Formula & Space group & System & Theory & Remark & Result & lab value \\
\hline
beta-PbO & Pbcm & [001] axis strained by +1.6%, remaining dimensions unchanged & HSE06+BSE & - & refractive index at 589 nm with excitons 2.815 & unstrained PbO (massicot, Pbcm): refractive index = 2.51 (at 589 nm) \\
AuSr₂LiO₄ & P4/mmm & - & RPA@r²SCAN & doubtful: it includes the strain energy of another functional's geometry & formation energy -2.08 eV per atom & - \\
MoBa₃O₆ & C2/m & +6.75% shear, axes [100] and [010] & HSE06 hybrid DFT & - & calculated band gap 3.41 eV & - \\
Ag₄Mo & I4/m & - & MACE-MPA-0 (machine-learned potential) & - & volume 17.5 Å³ per atom & - \\
AgKH₃ & I4/mmm & - & DFT-LDA & doubtful: the gap is so narrow that the bands may be inverted & hole mass (harmonic mean over directions) 0.174 m_e & - \\
SnTi₃ & Pm3̄m & at the lattice parameters of Sc₃Sn & WC & - & calculated band gap 0.00 eV & - \\
Al₂MgGeO₆ & P3̄m1 & - & QSGW & - & calculated band gap 4.02 eV & - \\
AgNi₄Ca₂Sb₃ & P4̄m2 & - & r²SCAN+rVV10 & - & volume 18.8 Å³ per atom & - \\
TaLuS₄ & P2/m & at the lattice parameters of ScTaS₄ & r²SCAN+D3(BJ) & - & shear modulus (Hill average) 30.90 GPa; Young's modulus (Hill average) 76.12 GPa; Poisson's ratio (Hill average) 0.232 & - \\
LiO₃ & Imm2 & +2.4% shear, axes [010] and [100] & vdW-DF-cx & - & density of states within about 0.2 eV of the Fermi level 0.200 states/eV per atom; mean Fermi velocity 3.369 10⁵ m/s; energy relative to the unstrained cell 0.525 meV/atom; shear stress 0.735 GPa & - \\
double perovskite TaYSr₂O₆ & - & under an applied pressure of 8 GPa & HSE06 hybrid DFT & - & calculated band gap 5.56 eV & TaYSr2O6 (P21/c) at ambient pressure: optical gap = 4.7 eV (at room temperature, from the onset of optical absorption) \\
MnAg₂F₆ & C2/m & - & r2SCAN meta-GGA & - & largest spin moment on one atom 2.637 μB & - \\
Ti3GaN2 & P63/mmc & at 10 GPa & MACE-MPA-0 (machine-learned potential) & - & volume 11.4 Å³ per atom & - \\
BaGa4O7 & Pmn21 & - & HSE06 hybrid DFT & - & lattice constant a 13.26 Å; lattice constant b 5.303 Å; lattice constant c 5.052 Å; density 4.938 g/cm³; mean distance to the nearest neighbour 1.884 Å; shortest distance from O to its first shell of neighbours 1.808 Å & - \\
AgLaCa₂Se₄ & Cmmm & - & PBEsol+D3 & doubtful: it includes the strain energy of another functional's geometry & formation energy -1.70 eV per atom & - \\
Co₂FeGe & P4/mmm & ε_biax = +1.6% in the (001) plane & GGA-PBEsol & - & strain normal to the (001) plane -2.109 % & - \\
La₂CCl₂ & P3̄m1 & - & rVV10 & - & volume 26.3 Å³ per atom & - \\
La2YBiTe2 & Imm2 & +2.4% uniaxial strain along [001] & HSE12 & - & density of states within about 0.2 eV of the Fermi level 0.407 states/eV per atom; energy relative to the unstrained cell 3.222 meV/atom; uniaxial stress, positive in tension 1.304 GPa & - \\
C₁₀H₁₂Cl₂AgN₄O₂ & P1̄ & under an applied pressure of 3 GPa & rVV10 & - & volume 9.2 Å³ per atom & - \\
InB₄P₃As₂ & R3m & - & r2SCAN meta-GGA & doubtful: it includes the strain energy of another functional's geometry & formation energy -0.09 eV per atom & - \\
RhMo₃ & Pm3̄n & - & GGA-PBEsol & - & volume 15.0 Å³ per atom & - \\
HfSnS4 & C2/m & - & LAK & doubtful: it includes the strain energy of another functional's geometry & formation energy -1.12 eV per atom & - \\
InAu₃Mn & P2₁/m & - & GGA-PBEsol & - & formation energy -0.09 eV per atom & - \\
RuAl₂ & P4/mmm & - & r2SCAN meta-GGA & - & volume 16.7 Å³ per atom & - \\